First-principles data

Sc₂PSbO₈ (space group Cmmm, #65) by GGA-PBEsol -> effective mass of electrons 0.37 mₑ
TiMoPtSi₃ (space group Amm2, #38) by optB88-vdW (remark: doubtful: it includes the strain energy of another functional's geometry) -> ΔEf -0.30 eV atom⁻¹
CoSe₂ (space group C2/m, #12) by r²SCAN -> a-axis lattice constant 17.84 Å, unit cell dimension b 3.542 Å, c-axis lattice parameter 4.883 Å, density 7.005 g/cm^3, average nearest-neighbor distance ⟨dNN⟩ 2.349 Å, lattice angle β of the conventional cell 90.36 deg; vs experiment: CoSe2 (trogtalite, pyrite type, cubic, Pa-3): density = 7.09 g/cm³
BaGdGe₂ (space group Cmcm, #63) by PET-OMat-S (machine-learned potential) -> min. optical phonon freq. at Γ (imag. as negative) 59.19 cm^-1
Ti5Co6Cu (space group Immm) by vdW-DF-C09 -> mean density of states in a window of roughly ±0.4 eV centred on EF 0.897 states/eV per atom
YGaB₂O₆ (space group R-3, #148) by MACE-MPA-0+D3(BJ) (machine-learned potential) -> mean atomic volume 10.3 Å³/atom
Mo₂Ga₂C (space group P6₃/mmc, #194), -0.8% uniaxial deformation along [0001] by optPBE-vdW -> theoretical Eg 0.00 eV; vs experiment: unstrained Mo2Ga2C (P63/mmc): band gap = 0 eV (metallic, no gap)
BaBiAlS₄ (space group C2/m, #12) by GGA-PBEsol -> ΔEf -1.08 eV atom⁻¹
YCo₂Si₂ (space group I4/mmm, #139), 10 GPa by r²SCAN -> a-axis lattice constant 3.786 Å, c-axis lattice parameter 9.518 Å, density 6.402 g/cm^3, average nearest-neighbor distance ⟨dNN⟩ 2.365 Å, shortest Y–neighbor distance in the first coordination shell 2.941 Å, distance from Y to its farthest first-shell neighbor 3.041 Å; vs experiment: YCo2Si2 (I4/mmm) at ambient pressure: a = 3.888, c = 9.734 Å (powder, X-ray diffraction)
Cs₂CuAuC₄ (space group P4/mmm, #123) by GGA-PBEsol -> mean atomic volume 28.0 Å³/atom
C2H9N4Te4P (space group Cc), at 2.5 GPa by r²SCAN -> harmonic mean of the directional hole effective masses 0.923 mₑ
BaCa2Sn4 (space group Immm) by HSE -> mean density of states in a window of roughly ±0.2 eV centred on EF 0.361 states/eV per atom, polycrystalline shear modulus in the Voigt-Reuss-Hill approximation 19.24 GPa, VRH Young's modulus 49.03 GPa, Poisson's ratio from the Hill-averaged bulk and shear moduli 0.274, polycrystalline longitudinal sound velocity 3.517 km s⁻¹, transverse wave speed cT in a polycrystalline solid 1.962 km s⁻¹
AlSiO₃ (space group P-31m, #162), -2% uniaxial deformation along [1-100] by r²SCAN -> harmonic mean of the directional hole effective masses 0.853 mₑ, strain energy 4.693 meV/atom, axial stress under uniaxial loading (tensile positive) -7.075 GPa
Co₄Rh (space group I4/m, #87), 8 GPa by GGA-PBEsol -> mean atomic volume 10.8 Å³/atom
NiAlGe (space group F-43m, #216) by MACE-MPA-0 (machine-learned potential) -> polycrystalline longitudinal sound velocity 5.607 km s⁻¹, transverse wave speed cT in a polycrystalline solid 2.883 km s⁻¹, θD from elastic constants 388.5 K
C₈H₈OSe₂ (space group P-1, #2) by r²SCAN+rVV10 -> harmonic mean of the directional hole effective masses 2.167 mₑ